Computed values

Ag$_{6}$SiSO$_{8}$ (space group I4$_{1}$/amd)
functional: HSE06
E$_{form}$: -0.99 eV/atom

Ca$_{3}$Ag$_{2}$Al$_{7}$ (space group R$\bar{3}$m), neutral interstitial carbon, 48-atom cell, from the pure elements
functional: r2SCAN
defect formation energy: 1.79 eV

D019 Mn3Ga (space group P63/mmc), V substituting for Ga, 1 in 6
functional: PBEsol
remark: not the ground state; doubtful
ΔE$_{sub}$: -0.05 eV

AuCu$_{5}$Sn$_{4}$ (space group P1), neutral interstitial hydrogen, 30-atom cell
functional: r2SCAN
maximum host-atom displacement: 0.417 angstrom

HfZn3Ga3 (space group R-3m), Ni substituting for Zn, 16.7% Ni
functional: PBEsol
electronic density of states near the Fermi level (within about 0.4 eV): 0.468 states/eV per atom

Cs5HBr4 (space group I4/mmm), (100) surface, 10.1 Å film
functional: HISS+SOC
computed minimum direct band gap: 3.726 eV

SnZnSSe (space group R3m)
functional: rev-vdW-DF2
E$_{form}$: -0.51 eV/atom

Pd$_{2}$PtSn$_{2}$ (space group Cmc2$_{1}$), (100) surface, 6.5 Å film
functional: r2SCAN+D3(BJ)-ATM
WF: 4.56 eV

In$_{2}$Sn$_{5}$ (space group Immm), (010) surface, 11.2 Å film
functional: PBEsol
WF: 4.06 eV

TaAs (space group Cmcm)
functional: r2SCAN
calculated density: 12.51 g/cm3
mean nearest-neighbour distance: 2.607 angstrom
cell parameter a: 3.478 angstrom
length of lattice vector b: 9.304 angstrom
lattice parameter c: 12.60 angstrom
average nearest-neighbor distance around Ta (CN = 5): 2.667 angstrom

Cu$_{3}$TaSSe$_{3}$ (space group R3m)
functional: r2SCAN
calculated density: 5.971 g/cm3
mean nearest-neighbour distance: 2.365 angstrom
cell parameter a: 7.892 angstrom
lattice parameter c: 9.909 angstrom
average nearest-neighbor distance around Cu (CN = 4): 2.429 angstrom

Pt$_{13}$Ni$_{3}$ (space group Amm2)
functional: HSE06
electronic density of states near the Fermi level (within about 0.4 eV): 0.625 states/eV per atom
spin polarization near E$_{F}$: -15.95 %
maximum site-projected spin moment: 1.478 μB

Y$_{3}$NiIn$_{3}$Si$_{2}$ (space group P31m), neutral silicon self-interstitial, 27-atom cell, from the pure elements
functional: LDA
remark: doubtful: it includes the strain energy of another functional's geometry
defect formation energy: 1.66 eV

MgZn$_{5}$Ge$_{3}$O$_{12}$ (space group P1)
functional: SevenNet-l3i5 (machine-learned potential)
G$_{H}$: 29.30 GPa
E$_{Hill}$: 80.58 GPa
Γ-point frequency of the computational cell's topmost phonon branch: 750.6 1/cm
alloy formation enthalpy from the R$\bar{3}$ parent compounds Zn$_{2}$GeO$_{4}$ and Mg$_{2}$GeO$_{4}$: -0.904 meV per atom
Poisson's ratio ν$_{H}$ in the Hill approximation: 0.375
longitudinal sound velocity v$_{l}$ (polycrystalline): 5.814 km/s

Ag$_{2}$ZnSnS$_{3}$Te (space group P1), phosphorus substituting for sulfur (site 2 of 2), 1 in 15
functional: mBEEF
remark: doubtful: it includes the strain energy of another functional's geometry
ΔE$_{sub}$: 1.47 eV

CeRuAsO (space group P4/nmm), (100) surface, 4.1 Å film
functional: r2SCAN
remark: doubtful
WF: 4.20 eV

YPdZnGe$_{2}$ (space group I$\bar{4}$m2), copper substituting for palladium, 1 in 5
functional: r2SCAN+SOC
electronic density of states near the Fermi level (within about 0.4 eV): 0.202 states/eV per atom

Sr$_{3}$TiFe$_{2}$O$_{9}$ (space group P$\bar{3}$m1), ruthenium substituting for iron, 1 in 6
functional: r2SCAN
cell parameter a: 5.488 angstrom
lattice parameter c: 6.723 angstrom
average distance from the impurity site to the 6 nearest atoms: 1.936 angstrom
change in average atomic volume: 1.940 %

Sc2S3 (space group P-3m1), sheet, 3 layers
functional: HSE06+D3
computed minimum direct band gap: 3.365 eV
hole effective mass (harmonic mean over directions): 1.077 m0
expt.: Sc2S3 (Fddd): optical gap 2.53 eV (at an unstated temperature, by diffuse reflectance, on a powder)

Nb$_{12}$Al$_{3}$Sn (space group Pmmm), neutral aluminum vacancy defect (site 1 of 2), 32-atom cell
functional: HSE06
electronic density of states near the Fermi level (within about 0.4 eV): 0.911 states/eV per atom

Ti3VO8 (space group P2/m), Cl substituting for O (site 4 of 4), 1 in 32
functional: HSE06
computed widest gap in the density of states around E$_{F}$: 1.948 eV
computed energy gap between occupied and unoccupied states: 1.948 eV
total spin magnetic moment of the cell: 5 μB
maximum site-projected spin moment: 1.631 μB

C40 CrSi2 (space group P6222), Br substituting for Si, 1 in 18
functional: PBEsol
remark: doubtful: the moment doesn't fit the electron count, so bands are partly filled on this k-mesh
computed energy gap between occupied and unoccupied states: 0.000 eV

half-Heusler TiPtGe (space group F-43m), Na substituting for Ti, 1 in 8
functional: HLE16
computed widest gap in the density of states around E$_{F}$: 0.441 eV
computed energy gap between occupied and unoccupied states: 0.000 eV

Cs$_{2}$GeI$_{4}$ (space group I4/mmm), neutral iodine antisite on the germanium site, 35-atom cell
functional: r2SCAN
remark: doubtful: the moment doesn't fit the electron count, so bands are partly filled on this k-mesh
total spin magnetic moment of the cell: 1.5 μB
maximum site-projected spin moment: 0.560 μB